Computed values

DFT (PBE) predicts that ordered W0.75Mo0.25S1.75Se0.25 in P3m1, no. 156 (-1.5% [1-100] uniaxial strain, lateral dimensions fixed) has a harmonic average of the effective mass of holes over crystal directions of 0.874 m₀. DFT (PBE) predicts that ordered PbS0.2Te0.8 in I4/mmm, no. 139 ((001)-plane biaxial strain: -1.5%) has an effective mass of electrons of 0.18 m₀. In the lab, unstrained VF2 (P42/mnm) shows a volume of 12.44 Å³/atom (diffraction). MACE-MPA-0 (machine-learned potential) gives VF2 in P42/mnm (+1% biaxial strain in the (001) plane) an atomic volume of 13.2 Å3/atom. Experimentally, MgV2O6 (C2/m) has a highest zone-centre phonon of 922 cm⁻¹ (monoclinic brannerite-type, powder, 300 K, Raman). DFT (PBEsol) predicts that MgV2O6 in C2/m (remark: without LO-TO splitting) has a highest optical phonon frequency at Γ of 1009 cm^-1.